Simulation summary

LaFeIrO₆ in P312 by r²SCAN+U => volume 13.4 Å³ per atom
Ca₂MnFe₂O₈ in C2 by r²SCAN+U => volume 11.7 Å³ per atom
Fe₃O₄ in Imma by PBE+U => volume 11.1 Å³ per atom; vs measured: Fe3O4 (Fd-3m): volume = 10.58 Å³/atom (diffraction)
Zn₂BeCrN₄ in I4̄ by r2SCAN => volume 10.1 Å³ per atom
U₅Ge₃ in P6₃/mcm by PBE => volume 21.6 Å³ per atom; vs measured: volume = 23.05 Å³/atom (diffraction)
GaAlTe₃ in Cc by r²SCAN+rVV10 => volume 31.6 Å³ per atom
LaCoO3 in Pbam by r²SCAN+U => volume 11.8 Å³ per atom; vs measured: LaCoO3 (Pm-3m): volume = 11.15 Å³/atom (diffraction)
Mg₂Ni₅CuB in I4/mmm by r2SCAN => volume 11.4 Å³ per atom